Task: estimate the r2SCAN result for the (110) surface of LiZn2AlO4 [Pmn21].
Answer: surface energy 1.0 J/m²

Q: What does r2SCAN give for the (10-10) surface of Hf9W4S [P63/mmc]?
A: The work function is 3.4 eV.

Task: estimate the r2SCAN+rVV10 result for Mg2Al2Se5 [#5].
Answer: energy of a vacancy of Se in a face 2.17 eV

Task: estimate the PBEsol result for Hf2TaSi2 [#127].
Answer: theoretical band gap 0.0 eV

Task: estimate the r2SCAN result for Ru3Ir2ZnSi4 [#166].
Answer: net moment 0.0 μB per atom

Q: What does r2SCAN+rVV10 give for BaMg2N2(01-11) surface [#164]?
A: The surface energy is 0.7 J/m².

Q: What does PBE0 give for ordered Ba0.8Sr0.2O [#87]?
A: The net moment is 0.0 μB per atom.

Experiment gives Fe (Im-3m) a volume of 11.64 Å³/atom (10 K, diffraction).
Q: What does r2SCAN give for Fe [P2/m]?
A: The volume is 12 Å³ per atom.